Simulation summary

crystal & symmetry & system & method & remark & cell volume per atom [Å3/atom] & measured \\
\hline
TaNb3N4 & P-6m2 & -0.8% uniaxial strain along [11-20] & PET-MAD-S 1.6 (machine-learned potential) & - & 10.6 & - \\
trigonal Ge₅C₇ & #156 & - & GFN1-xTB (tight binding) & - & 11.6 & - \\
CuGaSSe & Cc & -0.75% biaxial strain in the (001) plane & DFT (PBE) & - & 20.7 & - \\
Sr2HfSnO6 & P4/mmm & at 5 GPa & DFT (PBEsol) & - & 13.2 & - \\
rhombohedral In₅P₃As₂ & #160 & (0001) biaxial strain, ε = -1.2% & DFT (PBEsol) & - & 26.1 & - \\
InGa4Al3Sb8 & R3m & - & PBE+D4 & - & 29.8 & - \\
rhombohedral CaPbPt₃O₈ & #160 & +3% strain applied along the [112̄0] axis & PET-OMat-S (machine-learned potential) & - & 14.5 & - \\
cubic Mn & #229 & - & DFT (PBEsol) & not the ground state & 10.5 & Mn (I-43m): volume = 12.21 Å³/atom (298 K, diffraction) \\